Calculated properties

compound & symmetry & method & mean atomic volume [Å³ per atom] & lab value \\
\hline
Sr4CuNi3Ge2Si2 & Fmm2 & r2SCAN meta-GGA & 24.2 & - \\
Mg6In2N & Fm-3m & PET-MAD-S 1.6 (machine-learned potential) & 19.0 & - \\
SrAg4Ge2 & Cmmm & DFT (PBEsol) & 19.7 & - \\
Mg$_{2}$AgGaS$_{4}$ & I$\bar{4}$2m, no. 121 & HSE06 hybrid DFT & 22.1 & - \\
Zr$_{4}$Al & I4/m, no. 87 & EAM (force field) & 22.6 & - \\
PuOF & P4/nmm & SevenNet-l3i5 (machine-learned potential) & 15.1 & - \\
ordered Rb$_{0.5}$Li$_{0.5}$Br & P4/nmm, no. 129 & DFT (PBEsol) & 30.2 & Rb0.5Li0.5Br (Cmcm): volume = 31.56 Å³/atom (diffraction) \\
Au$_{4}$Ag$_{3}$In$_{2}$ & C2/m, no. 12 & r2SCAN meta-GGA & 18.2 & - \\
Ga$_{4}$Al$_{2}$In$_{2}$Te$_{3}$SeS$_{4}$ & Cm, no. 8 & rev-vdW-DF2 & 26.7 & - \\
ordered Hf$_{0.25}$Zr$_{0.75}$Re$_{2}$ & P3m1, no. 156 & PET-MAD-S 1.6 (machine-learned potential) & 17.4 & - \\
CsNa2F3 & Immm & HSE06 hybrid DFT & 17.8 & - \\
ordered Cs$_{1.5}$K$_{0.5}$In$_{3}$ & I$\bar{4}$m2, no. 119 & LDA+SOC & 35.8 & - \\
Ag$_{3}$AuIn$_{4}$O$_{8}$ & R$\bar{3}$m, no. 166 & r2SCAN meta-GGA & 14.8 & - \\
MnWFeB$_{2}$ & Cmmm, no. 65 & SevenNet-l3i5 (machine-learned potential) & 9.7 & - \\
BaSrMgGa$_{2}$As$_{4}$ & Cm, no. 8 & r2SCAN meta-GGA & 25.0 & - \\
Pb$_{2}$HfZrO$_{6}$ & R$\bar{3}$, no. 148 & DFT (PBEsol) & 13.8 & - \\
Ca4PdIn & C2/c & r2SCAN meta-GGA & 30.5 & - \\
LiS & Fmmm, no. 69 & optB88-vdW & 21.5 & - \\
Cs$_{2}$CdSbH & P2$_{1}$/m, no. 11 & DFT-LDA & 34.7 & - \\
Al8P5BiAs2 & Pm & r2SCAN meta-GGA & 22.3 & - \\
Ca$_{4}$Mg$_{6}$ZnIn$_{3}$ & P1, no. 1 & PET-MAD-S 1.6 (machine-learned potential) & 26.4 & - \\
Lu2SnGeO7 & Imma & MACE-MPA-0 (machine-learned potential) & 11.8 & - \\
CuAu$_{5}$Sn$_{4}$ & I4, no. 79 & r2SCAN meta-GGA & 20.8 & - \\
ScInS$_{2}$ & R$\bar{3}$m, no. 166 & r2SCAN meta-GGA & 22.7 & - \\
AgTeI & C2/m, no. 12 & DFT (PBEsol) & 30.7 & - \\
In$_{2}$Se$_{5}$ & C2/m, no. 12 & SevenNet-l3i5+D3(BJ) (machine-learned potential) & 27.2 & - \\
Ag2CdSnTe2SSe & P1 & DFT (PBEsol) & 28.7 & - \\
MnPd$_{2}$Pt$_{2}$Zn$_{3}$ & Pmmm, no. 47 & DFT (PBEsol) & 14.0 & - \\
ThNiPb & F$\bar{4}$3m, no. 216 & SevenNet-l3i5 (machine-learned potential) & 24.4 & - \\
ordered Ta$_{7}$Mo$_{0.5}$W$_{0.5}$ & Cmmm, no. 65 & SevenNet-l3i5 (machine-learned potential) & 18.1 & - \\
IrPd$_{3}$ & I4/mmm, no. 139 & PET-MAD-S 1.6 (machine-learned potential) & 14.6 & - \\
Al$_{2}$InGaSe$_{2}$S$_{2}$ & Cm, no. 8 & rev-vdW-DF2 & 23.9 & - \\